First-principles data

Q: What does vdW-DF2 give for the CoRh (10-10) surface [P6_3/mmc] (d_slab = 9.0 Å)?
A: The computed band gap is 0.00 eV.

Task: estimate the DFT-PBEsol result for the Ta2O5 (010) surface [Cmmm] (d_slab = 13.0 Å).
Answer: surface energy 0.75 J/m2

Q: What does DFT-PBEsol give for the Mg3SSeTe (11-20) surface [P3m1] (d_slab = 6.4 Å)?
A: The electron affinity is 3.41 eV.

Task: estimate the PET-OMat-S (machine-learned potential) result for the PdPtGe2 (010) surface [P2_1/m] (d_slab = 7.3 Å).
Answer: surface energy 0.99 J/m2

Q: What does PET-OMat-S (machine-learned potential) give for AlGa2As3 [Pm]?
A: The formation energy is -0.38 eV/atom.

Task: estimate the DFT-r2SCAN result for NbTa2P3 [Amm2].
Answer: density of states within about 0.2 eV of the Fermi level 0.148 states/eV per atom

Task: estimate the AM05 result for Cs2KScH6 [Fm-3m].
Answer: mean electronic relative permittivity 3.287

Task: estimate the DFT-PBEsol result for a neutral H interstitial in TiO2 [P3121] (27-atom cell).
Answer: net spin moment of the cell 0.926 μB and largest spin moment on one atom 0.212 μB

Q: What does DFT-PBE give for the TiSi (010) surface [Cmmm] (d_slab = 6.3 Å)?
A: The surface energy is 1.12 J/m2.

Task: estimate the PBE+D3(BJ) result for an atomically thin sheet of skippenite (Bi2Se2Te) [R-3m] (layer count 2).
Answer: computed smallest direct gap 0.724 eV
Experiment gives bulk Bi2Se2Te (alloy, R-3m) a band gap of 0.25 eV (ARPES at 10-80 K).

Task: estimate the DFT-PBE result for Cr_Fe in FeMnV2 [P4/mmm] (25% Cr substitution).
Answer: lattice constant a 2.875 Å, lattice constant c 5.737 Å, mean distance from the doped site to its 8 nearest neighbours 2.487 Å and change in volume per atom 0.067 %

Task: estimate the HSEsol result for V_Te^{0} (next to 6 Bi) in Bi4S3Te3 [P1] (periodic cell with 30 atoms).
Answer: computed widest gap near the Fermi level 0.708 eV and computed gap between filled and empty levels 0.708 eV
As measured, undoped Bi2Te1.5S1.5 (alloy, R-3m) has a band gap of 0.2 eV (ARPES at 10-80 K).